compound, space group, system, theory, atomic volume [Å³ per atom], experiment
La2Co8AlGa, Immm, -, DFT (PBEsol), 14.4, -
MgPd2Al, Fm-3m, -, DFT (PBEsol), 14.7, -
Ta3TiW2C3, P3m1, -, DFT (PBEsol), 13.0, -
CdSnN2, R-3m, -, MACE-MPA-0 (machine-learned potential), 13.1, -
Cs2MgCl4, I4/mmm, -, PET-OMAD-S (machine-learned potential), 30.4, Cs2MgCl4 (Pnma): volume = 34.72 Å³/atom (diffraction)
Cd4S3Te, Cm, -0.5% uniaxial strain along [100], HSE06 hybrid DFT, 27.7, -
SrZnInGe2, Imm2, -, DFT (PBEsol), 22.4, -
GaAl2P3, P3m1, at 8 GPa, DFT (PBEsol), 18.8, -
ordered Bi2Se0.5Te2.5, R-3m, uniaxial strain ε = +0.8% along [1-100], GFN1-xTB (tight binding), 29.4, -
TiRhCu, C2/c, +3% (010) biaxial strain, HSE06 hybrid DFT, 14.4, -
LaAgIn2, R3m, -, optB88-vdW, 25.5, -
HfW2N, Cmmm, -, PET-OMat-S (machine-learned potential), 14.7, -
Fr3HCl2, P-3m1, -, PET-MAD-S 1.6+D3(BJ) (machine-learned potential), 38.7, -
La2Ti2SiO9, C2/m, -, BEEF-vdW, 12.9, volume = 12.42 Å³/atom (diffraction)
V2Tl, I4/mmm, -, MS1, 16.2, -
KRbRuO2Cl4, I-4m2, -, r2SCAN meta-GGA, 24.8, -
HfIrSn, F-43m, -, LAK, 21.7, -
Al2SeSH2, P1, -, r²SCAN+D3(BJ), 20.0, -
K2BaMo2O8, R-3m, -, HSE06 hybrid DFT, 17.6, -
Au3Sn2In, P-6m2, -, r2SCAN meta-GGA, 23.1, -
Sc4PdNi2Cu, R-3m, -, PET-OMAD-S (machine-learned potential), 16.1, -
InCdBiBr5Cl, P1, -, DFT (PBEsol), 34.2, -
Rb2BiSbO4, C2, -, DFT (PBEsol), 20.8, -
Ta3TiW4, P4/mmm, -, PET-OMAD-S (machine-learned potential), 16.3, -